- D03 triiron aluminide: revPBE+D3 elastic stiffness coefficient c33 235 GPa, elastic stiffness coefficient c44 163 GPa, elastic stiffness coefficient c66 163 GPa; vs expt.: C44 = 124.8 GPa (DO3)
- cubic cesium lead chloride: vdW-DF3-opt2 elastic stiffness coefficient c33 60.2 GPa, elastic stiffness coefficient c44 5.0 GPa, elastic stiffness coefficient c66 5.0 GPa; vs expt.: C44 = 5.04 GPa (by ultrasound)
- spinel-type potassium tetracyanocadmate: DFT-LDA elastic stiffness coefficient c33 26.7 GPa, elastic stiffness coefficient c44 2.0 GPa, elastic stiffness coefficient c66 2.0 GPa
- ZrW2O8 (P213): MS2 elastic stiffness coefficient c33 152 GPa, elastic stiffness coefficient c44 27.3 GPa, elastic stiffness coefficient c66 27.3 GPa; vs expt.: C44 = 29.4 GPa (0 K, resonant ultrasound)
- LiSrAlF6 (P-31c): HSE06+D3 elastic stiffness coefficient c33 107 GPa, elastic stiffness coefficient c44 47.3 GPa, elastic stiffness coefficient c66 33.7 GPa
- tetragonal Eu1 Ge3 Ir1 (I4mm, No. 107): DFT-LDA elastic stiffness coefficient c33 183 GPa, elastic stiffness coefficient c44 42.5 GPa, elastic stiffness coefficient c66 46.5 GPa
- MnP-type NiSi (Pnma): OFR2 elastic stiffness coefficient c33 253 GPa, elastic stiffness coefficient c44 116 GPa, elastic stiffness coefficient c66 137 GPa
- cubic cadmium fluoride: DFT-LDA elastic stiffness coefficient c33 205 GPa, elastic stiffness coefficient c44 25.4 GPa, elastic stiffness coefficient c66 25.4 GPa; vs expt.: C44 = 21.8 GPa (cubic)
- chromite (FeCr2O4): DFT (PBEsol) elastic stiffness coefficient c33 261 GPa, elastic stiffness coefficient c44 68.1 GPa, elastic stiffness coefficient c66 68.1 GPa; vs expt.: C44 = 116.7 GPa (chromite, single crystal, 298 K)
- rock-salt titanium carbide: r²SCAN0 elastic stiffness coefficient c33 565 GPa, elastic stiffness coefficient c44 221 GPa, elastic stiffness coefficient c66 221 GPa; vs expt.: C44 = 178.8 GPa
- Ti2AlN (P63/mmc): PBE0 elastic stiffness coefficient c33 324 GPa, elastic stiffness coefficient c44 138 GPa, elastic stiffness coefficient c66 144 GPa
- powellite (calcium molybdate): PBE+U elastic stiffness coefficient c33 111 GPa, elastic stiffness coefficient c44 30.0 GPa, elastic stiffness coefficient c66 37.0 GPa; vs expt.: C33 = 127 GPa (powellite, single crystal, 298 K), C44 = 36.9 GPa (tetragonal 4/m, single crystal), C66 = 45.1 GPa (single crystal)
- orthorhombic Bi2 Pb1 S4 (Pnma, No. 62): revPBE (remark: it relaxed far from the starting structure) elastic stiffness coefficient c33 61.4 GPa, elastic stiffness coefficient c44 21.6 GPa, elastic stiffness coefficient c66 3.2 GPa
- calcite calcium carbonate (R-3c, No. 167): r²SCAN+rVV10 elastic stiffness coefficient c33 91.3 GPa, elastic stiffness coefficient c44 37.3 GPa, elastic stiffness coefficient c66 47.7 GPa; vs expt.: C33 = 84 GPa (calcite), C44 = 34.1 GPa (calcite, single crystal), C66 = 46 GPa (Brillouin scattering)
- tetragonal lithium tetraborate (I41cd, No. 110): revPBE elastic stiffness coefficient c33 40.7 GPa, elastic stiffness coefficient c44 53.1 GPa, elastic stiffness coefficient c66 53.0 GPa; vs expt.: C33 = 54.8 GPa, C44 = 57.3 GPa (tetragonal), C66 = 46.4 GPa (tetragonal)
- Ti3SiC2 (P63/mmc): RPBE elastic stiffness coefficient c33 336 GPa, elastic stiffness coefficient c44 142 GPa, elastic stiffness coefficient c66 132 GPa